* CuGeO3 in C2/m: r2SCAN+U calculated minimum vertical gap between the valence and conduction bands 2.44 eV; vs measured: CuGeO3 (dehydrated dioptase type, R-3): band gap 3.47 eV (powder, 300 K, UV-VIS reflectance)
* Cu2MoTe4 in I-42m, tetragonal, neutral copper monovacancy (V_Cu): DFT (r2SCAN) vacancy-induced change in total magnetic moment 0.00 μ_B
* Ti7WSnO in C2221: DFT (r2SCAN) average volume per atom 15.8 Å3/atom
* MnNi in P21/m, monoclinic: DFT (r2SCAN) average volume per atom 12.4 Å3/atom; vs measured: MnNi (P4/mmm): volume 11.89 Å³/atom (diffraction)
* Cs2Cu2ThS4(001) surface in C2/m, monoclinic: DFT (r2SCAN) ionization potential 1.53 eV
* Nb4VSi3 in I4/mcm: DFT (r2SCAN) K0 199 GPa
* BaBi2S4(31-2) surface in C2/c, monoclinic: DFT (r2SCAN) specific surface energy 0.18 J/m²
* BaPd(10-12) surface in P63/mmc, hexagonal: DFT (PBEsol) specific surface energy 0.68 J/m²
* hafnium pyroarsenate (HfAs2O7) in P21/c, monoclinic: an optimally tuned hybrid (PBE-based) tuned short-range Fock exchange fraction α 31.3 %, ⟨r²⟩ − ⟨r⟩² of the Wannier function used for tuning 0.98 Å²
* Y4N2Te3 in Pnnm, elements: metals: DFT (r2SCAN) lowest energy change on exchanging the positions of two dissimilar atoms 5.29 eV
* Sn7Ge24MoTe32 in R3m, rhombohedral: r2SCAN+rVV10 max. atomic moment 2.66 μ_B, saturation magnetic polarisation Js 0.02 T, magnitude of the spin polarisation P at the Fermi energy 53 %, energy advantage of parallel spin alignment over the best alternative arrangement 24 meV per magnetic atom
* magnesium metavanadate (MgV2O6) in P-1, triclinic: r2SCAN+U enthalpy of formation -2.48 eV/atom; vs measured: MgV2O6 (C2/m): formation enthalpy -526.19 kcal/mol (298 K)
* Bi2OSe2 in P4/nmm: r2SCAN+D4 K0 63 GPa
* γ-Ca2SiO4 in Pnma: DFT (r2SCAN) average volume per atom 13.7 Å3/atom; vs measured: volume 13.72 Å³/atom (diffraction)
* TiMoC2(10-12) surface in P63/mmc, hexagonal: DFT (r2SCAN) workfunction 4.88 eV
* thortveitite-type indium digermanate(110) surface: DFT (r2SCAN) specific surface energy 0.97 J/m²
* LiCu5Pt6O12 in P2/m, monoclinic: DFT (r2SCAN) average volume per atom 11.7 Å3/atom
* PmAlO3 in I4/mcm, tetragonal: DFT (r2SCAN) average volume per atom 10.4 Å3/atom
* Cu17Te3S10 in C2, monoclinic: DFT (r2SCAN) enthalpy of formation -0.21 eV/atom
* Ca2HgSn in Fm-3m: r2SCAN+rVV10 density 6.08 g/cc, ΔE vs. competing phases -51 meV/atom, cohesive energy 2.91 eV/atom
* trihafnium tetranitride (Hf3N4) in Pnma, orthorhombic: DFT (r2SCAN) average volume per atom 12.2 Å3/atom; vs measured: Hf3N4 (I-43d): volume 10.75 Å³/atom (diffraction)
* CdGa2Al2SiSb6 in I-42d, (105) surface: r2SCAN+rVV10 (remark: may be polar) specific surface energy 0.75 J/m²
* Ti3Fe5Ge2 in R-3m, rhombohedral: DFT (r2SCAN) shear modulus 145 GPa, Young's modulus E 358 GPa
* NaGe2SiP3 in Pmc21: hybrid DFT (HSE06) calculated electronic band gap 2.10 eV
* As6S5 in P1, triclinic: DFT (r2SCAN) electronic contribution to the dielectric constant from r2SCAN 6.21
* AcO(NO3) in P-62c, hexagonal, (10-12) face: HSE06, as a correction to r2SCAN depth of the HSE06 conduction band minimum below the vacuum level 3.34 eV
* β-calcium tetraborate: DFT (r2SCAN) electronic contribution to the dielectric constant from r2SCAN 3.02
* scheelite-type calcium molybdenum oxide in I41/a, tetragonal: hybrid DFT (HSE06) calculated electronic band gap 5.07 eV; vs measured: band gap 4.76 eV (single crystal, optical absorption edge)
* RbCuTe(111) surface in P4/nmm, tetragonal: r2SCAN+rVV10 (remark: perhaps lowered by a distortion) specific surface energy 0.22 J/m²
* MnHf2N4 in Pnnm, orthorhombic, neutral nitrogen monovacancy (V_N): DFT (r2SCAN) vacancy-induced change in total magnetic moment 2.92 μ_B
* AgHgCdTe3 in P-1, triclinic: r2SCAN+rVV10 average volume per atom 30.0 Å3/atom
* Hg2Al2Hf9N6 in P-3m1, trigonal: DFT (r2SCAN) ⟨γ⟩_Wulff 1.42 J/m², proportion of the equilibrium particle surface occupied by the dominant facet type 42 %, flatness of the equilibrium crystal habit 1.71, elongation of the equilibrium morphology 1, Wulff shape sphericity Ψ 0.86, E_f of a 5 nm nanoparticle -1.124 eV/atom